Formula; Space group; Case; measured; Functional; Remark; Result
N1 Na1 O2; Imm2, orthorhombic; +4.5% shear strain between [001] and [100]; unstrained N1 Na1 O2 (Imm2): highest zone-centre phonon = 1327 cm⁻¹ (powder, Raman); PET-MAD-S 1.6 (machine-learned potential); without LO-TO splitting; top zone-centre optical mode 1329 cm⁻¹
Ge2 Pd6 Si1; P-62m, hexagonal; P-62m order with 42% unlike pairs; -; PBE; -; volume per atom 15 Å³/atom
ordered GeSe0.75Te0.25; Pm, monoclinic; -; -; LDA; doubtful; CBM effective mass 0.27 mₑ
WMoN2; Pmm2; +1.5% uniaxial strain along [100]; -; SevenNet-0 (machine-learned potential); -; volume per atom 10 Å³/atom
Cu4Al3GaO8; P-3m1; -; -; MACE-MPA-0 (machine-learned potential); -; incompressibility 159 GPa
Al2 La1 Lu1 O6; Pmma, orthorhombic; Pmma order with 33% unlike pairs; -; TPSS; doubtful: it includes the strain energy of another functional's geometry; energy relative to the Imm2 ordering 4.413 meV/atom
w-BAs; -; +1.2% biaxial strain in the (0001) plane; unstrained BAs (F-43m): volume = 13.63 Å³/atom (diffraction); r2SCAN; -; volume per atom 14 Å³/atom
Hg6S2SeTe3; Cm; -2% biaxial strain in the (001) plane; -; LDA; -; "longest Se–neighbour distance in the first coordination sphere 2.706 Å; strain component in the direction normal to (001) 2.408 %"
ordered LiTa0.5Nb0.5O3; Amm2, orthorhombic; at 20 GPa; -; SevenNet-0 (machine-learned potential); doubtful: it relaxed to a cell whose proportions differ from the given one's by over 8%; volume per atom 11 Å³/atom
α-Co2Si; -; spins ferromagnetic; -; r²SCAN+rVV10; -; magnetization M 0.5 μB/atom
orthorhombic Ag3Sn; -; -; volume = 18.49 Å³/atom (diffraction); PBE; -; volume per atom 19 Å³/atom
ordered Sn0.5Ge0.5OS; Cmmm, orthorhombic; at 4 GPa; -; PBE; -; "longest Ge–neighbour distance in the first coordination sphere 1.992 Å; ΔV/V_0 -3.752 %"